DFT results

| compound | space group | system | theory | remark | result |
|---|---|---|---|---|---|
| Sc2Zr10Ga4C7Br | P63/mmc | - | r²SCAN | - | net magnetic moment μ 0.00 μB per atom |
| PtLu | Pm-3m | - | r²SCAN | - | shear modulus μ 46 GPa; E-modulus 125 GPa |
| InBrF2 | P3_221 | (0001) face | r2SCAN+rVV10 | a learned potential puts a cut that couldn't be used 0.06 J/m² lower | semilocal ionization energy 8.88 eV; CBM depth below vacuum (semi-local functional) 6.68 eV |
| PbSn2GeTe4 | R3m | (01-18) surface | r2SCAN+rVV10 | - | γ_surf 0.35 J/m^2 |
| TlNaKRbF6 | P-1 | - | r²SCAN | - | ρ 4.31 g/cc; E_coh per atom 3.62 eV/atom |
| Ni4Pd2In2N | I4/mmm | (114) surface, no spin | r²SCAN | - | γ_surf 1.36 J/m^2 |
| Sc2V2O7 | Fd-3m | - | HSE06 | - | net magnetic moment μ 0.18 μB per atom |
| GaHg2AgS4 | I-42m | - | r²SCAN | - | ρ 6.19 g/cc; formation energy ΔEcp relative to the most competing phases 18 meV atom⁻¹; E_coh per atom 2.73 eV/atom |
| Sn2RuSc3LaSr | P4/mmm | - | r²SCAN | - | largest atomic magnetic moment 0.34 Bohr magnetons; magnetisation μ0M 0.04 T; absolute value of the spin polarization at EF 16 %; energy change from FM to the most stable non-FM ordering 6.2 meV per magnetic atom |
| CsBa4Nb13O22 | I4mm | - | r²SCAN | - | cell volume per atom 13.9 A^3/atom |
| Be2SiC2 | P6_3cm | - | HSE06 | - | calculated energy band gap 2.92 eV |
| ordered W0.8Mo0.2 | I4/mmm | (001) face | r²SCAN | - | work function φ 2.92 eV |
| magnesium fluorozirconate | P312 | - | a hybrid's calculation of manganese's light (HSE06 ΔSCF on r2SCAN+U's structure, scaled to measurement) | - | Mn²⁺ emission energy 2.19 eV |
| AlNi5P | P4/mmm | - | r²SCAN | - | enthalpy of formation -0.41 eV/atom |
| BaCs2O2 | R-3m | (0001) face | r2SCAN+rVV10 | - | ionization energy 1.65 eV |
| PtNi3 | P2/m | - | r²SCAN | - | cell volume per atom 11.9 A^3/atom |